Calculated properties

| formula | symmetry | system | observed | theory | result |
|---|---|---|---|---|---|
| Mn3AlH | P4mm | element: H | - | r2SCAN | energy relative to competing phases after complete removal of hydrogen 24 meV per atom |
| Th3O4NH | P3m1 | - | - | r2SCAN | incompressibility 178 GPa |
| Cs2CrSnCl6 | Fm-3m | - | - | PBE | ρ 3.54 g/cm^3; formation energy with respect to competing phases 52 meV per atom; cohesive energy of the solid 3.19 eV per atom; electronic DOS g(E_F) 0.25 per eV per atom |
| TlAgTe | P213 | - | TlAgTe (Pnma): volume = 27.63 Å³/atom (diffraction) | r2SCAN+rVV10 | mean atomic volume 30.3 Å^3/atom |
| cesium tin iodide | Pnma | - | - | r2SCAN+rVV10 | calculated energy band gap 2.46 eV |
| silicon disulfide | I4/mcm | - | SiS2 (I-42d): volume = 21.34 Å³/atom (diffraction) | r2SCAN0 | mean atomic volume 28.7 Å^3/atom |
| Co4NiRh | Amm2 | - | - | r2SCAN | calculated energy band gap 0.00 eV |
| Li2Be3GeN4 | P-3m1 | - | - | r2SCAN | G 90 GPa; modulus of elasticity in tension 218 GPa |